{"compound": "scheelite-type W2BiNaO8", "space_group": "I-4", "measured": "W2BiNaO8 (alloy, I41/a): band gap 3.6 eV (10 K, optical transmission)", "method": "HSE06 hybrid DFT", "computed band gap [eV]": 4.22}
{"compound": "sodium copper carbide Na3CuC4", "space_group": "R32", "method": "DD-r2SCANH with spin-orbit coupling", "excess of the least direct gap over the band gap by DD-r2SCANH [eV]": 0.24}
{"compound": "intermetallic PtIn", "space_group": "C2/m", "method": "the RPA on formation and cohesion (on PBEsol's orbitals)", "remark": "from fcc In", "formation energy by the RPA [eV per atom]": -0.53}
{"compound": "intermetallic MgMnNi4", "space_group": "F-43m", "method": "r2SCAN meta-GGA", "density [g/cm³]": 7.01, "cohesive energy [eV/atom]": 4.09, "states at Fermi level [per eV per atom]": 0.737}
{"compound": "intermetallic ScTa3Os2Pt2", "space_group": "P4/mmm", "method": "DFT (PBE)", "volume [Å³/atom]": 16.8}
{"compound": "ordered KTa0.5Nb0.5O3", "space_group": "R3m", "method": "r2SCAN meta-GGA", "net moment [μB/atom]": 0.00}
{"compound": "manganese iron fluoride Mn2FeF6", "space_group": "Cmmm", "method": "r2SCAN+U", "volume [Å³/atom]": 12.9}
{"compound": "sodium oxide Na2O2", "space_group": "Immm", "measured": "Na2O2 (P-62m): volume 12.40 Å³/atom (diffraction)", "method": "r2SCAN+rVV10", "volume [Å³/atom]": 12.7}
{"compound": "cesium potassium scandium chloride Cs2KScCl6", "space_group": "R3", "method": "HSE06 hybrid DFT", "computed least direct gap [eV]": 5.83}
{"compound": "rubidium copper chloride RbCu2Cl3", "space_group": "Cmcm", "method": "r2SCAN+rVV10", "density [g/cm³]": 3.75, "energy above competing phases [meV/atom]": 33, "cohesive energy [eV/atom]": 3.35}
{"compound": "ordered Cs0.5Rb1.5O", "space_group": "R-3m", "method": "HSE06 hybrid DFT", "net moment [μB/atom]": 0.00}
{"compound": "Sr3CaO4", "space_group": "Pm-3m", "method": "r2SCAN meta-GGA", "computed least direct gap [eV]": 3.82}
{"compound": "bismuth chromium oxide BiCrO3", "space_group": "Cmcm", "measured": "BiCrO3 (C2/c): volume 11.77 Å³/atom (80 K, diffraction)", "method": "r2SCAN+U", "volume [Å³/atom]": 11.9}
{"compound": "radium cadmium tungsten oxide Ra2CdWO6", "space_group": "I-42m", "method": "r2SCANh", "volume [Å³/atom]": 19.2}
{"compound": "cobalt indium oxide Co4InO8", "space_group": "F-43m", "method": "r2SCAN+U", "computed band gap [eV]": 0.87}
{"compound": "intermetallic BaGa2", "space_group": "Imma", "method": "r2SCAN meta-GGA", "volume [Å³/atom]": 25.8}
{"compound": "intermetallic NbFe4Al5", "space_group": "C2/m", "method": "DFT (PBEsol)", "remark": "the magnetic order is undecided", "net moment [μB/atom]": 0.00}
{"compound": "Zn2SnS4", "space_group": "Imma", "method": "r2SCAN+rVV10", "density [g/cm³]": 4.53, "energy above competing phases [meV/atom]": 81, "cohesive energy [eV/atom]": 3.43}
{"compound": "Zr2Te3Cl4", "space_group": "Cm", "method": "r2SCAN+rVV10", "density [g/cm³]": 4.62, "energy above competing phases [meV/atom]": 29, "cohesive energy [eV/atom]": 4.29}
{"compound": "beta-cristobalite-type GeO2", "space_group": "I-42d", "method": "r2SCAN meta-GGA", "net moment [μB/atom]": 0.00}
{"compound": "lead osmium oxide Pb2OsO5", "space_group": "C2/c", "method": "a learned potential, on a structure that the potential relaxed and DFT didn't", "volume by a learned potential, on a structure that it relaxed and DFT didn't [Å³ per atom]": 13.57, "formation energy by a learned potential, on a structure that it relaxed and DFT didn't [eV per atom]": -1.077, "energy above rivals by a learned potential, on a structure that it relaxed and DFT didn't [meV per atom]": 17}
{"compound": "intermetallic Sc3Pd2Au5Zn4", "space_group": "R-3m", "method": "r2SCAN meta-GGA", "density [g/cm³]": 11.34, "energy above competing phases [meV/atom]": 77, "cohesive energy [eV/atom]": 3.71, "states at Fermi level [per eV per atom]": 0.40}
{"compound": "potassium lutetium chloride K3LuCl6", "space_group": "R-3", "method": "DFT (PBE)", "net moment [μB/atom]": 0.00}
{"compound": "BeB2C2", "space_group": "Pmmn", "method": "r2SCAN+rVV10", "energy of formation [eV/atom]": -0.15}